Computed values

Calculations on InGaAl2P4 in Cm with r2SCAN+D3(BJ) yield a theoretical band gap of 1.86 eV. With PET-OMAD-S (machine-learned potential), we obtain for K3Sr3P2Sb in P-62m a bulk modulus of 30 GPa. With PET-OMat-S (machine-learned potential), we obtain for V5Cu in Cmmm a volume of 13.2 Å³ per atom. Calculations on CoGaGe in F-43m with GGA-PBEsol yield a lowest optical phonon at the zone centre (negative if imaginary) of 184.8 cm⁻¹. With GGA-PBEsol, we obtain for InBSb2 in P-4m2 (uniaxial [100] strain of +2%, laterally clamped) a density of states within about 0.2 eV of the Fermi level of 0.151 states/eV per atom, an energy relative to the unstrained cell of 2.601 meV/atom and a uniaxial stress, positive in tension of 1.654 GPa. Calculations on TiRu6Rh in Fm-3m with PET-OMat-S (machine-learned potential) yield an energy of formation of -0.07 eV per atom. Calculations on MgNb2O6 in C2/m (on the lattice of MgV2O6) with HSE yield a theoretical band gap of 5.52 eV. Experimentally, unstrained MgNb2O6 (Pbcn) has an optical gap of 4.2 eV (single crystal, 15 K, optical absorption edge). With GGA-PBEsol, we obtain for Ag3PdAl3 in I4mm a density of states within about 0.4 eV of the Fermi level of 0.280 states/eV per atom and a highest zone-centre vibration of the computed cell of 317.1 cm⁻¹. Calculations on SrPb4Se2S3 in Immm with GGA-PBEsol yield a volume of 27.1 Å³ per atom. Calculations on TlCu3SeS in C2/m with GGA-PBEsol yield a bulk modulus of 46 GPa. Calculations on PbSi2Ge2 in Cm with SCAN (remark: doubtful: it includes the strain energy of another functional's geometry) yield an energy of formation of 0.20 eV per atom. With r²SCAN, we obtain for Hf3Pd in P4/mmm a resistivity times mean free path, ρλ (in the basal plane) of 12.83 10⁻¹⁶ Ω m² and a resistivity times mean free path, ρλ (along c) of 12.37 10⁻¹⁶ Ω m². Calculations on SrCuYSe3 in P2_1/m with WC (remark: doubtful: it includes the strain energy of another functional's geometry) yield an energy of formation of -1.63 eV per atom. With HSE, we obtain for Ca2O2Cl3 in C2/m (-1% axial strain in the [100] direction) a lowest optical phonon at the zone centre (negative if imaginary) of 84.37 cm⁻¹. With r²SCAN, we obtain for lanthanum yttrium oxide (LaYO3) in C2/m a mean distance from Y to its 7 nearest neighbours of 2.434 Å and a mean distance from La to its 7 nearest neighbours of 2.489 Å. With HLE16, we obtain for LiCa2NTe in P4/mmm (remark: doubtful) a mean electronic relative permittivity of 5.992 and a long-wavelength refractive index (mean over directions) of 2.448. With r²SCAN, we obtain for NaYAs2O7 in C2 (-2% axial strain in the [100] direction) a static permittivity of 10.2. Calculations on GaAl3As2PSb in Pm (+0.5% biaxial strain in the (001) plane) with optB86b-vdW yield a theoretical band gap of 0.19 eV. Calculations on AgCuSb in F-43m with GGA-PBEsol yield a volume of 18.9 Å³ per atom. With HSE, we obtain for SnSiC in P-3m1 (-1.5% axial strain in the [1-100] direction) a lowest optical phonon at the zone centre (negative if imaginary) of 81.49 cm⁻¹. Calculations on Ti2Ni3 in C2/m (fixed Ti2Au3 cell) with MACE-MPA-0 (machine-learned potential) yield a lowest optical phonon at the zone centre (negative if imaginary) of 56.93 cm⁻¹. With SevenNet-0+D3(BJ) (machine-learned potential), we obtain for BaSb2O4 in R-3m (remark: doubtful: the cell is unstable against strain in DFT) an elastic constant C11 of 78.90 GPa, an elastic constant C12 of 85.22 GPa, an elastic constant C13 of 13.91 GPa, an elastic constant C33 of 60.20 GPa and an elastic constant C44 of -7.38 GPa. Calculations on La5Ag in P4/mmm ((110)-plane biaxial strain: +3%) with r²SCAN (remark: without LO-TO splitting) yield a top optical phonon of 98 cm⁻¹. With DFT-LDA, we obtain for ScInN2 in P3m1 (at 4 GPa) a volume of 13.9 Å³ per atom.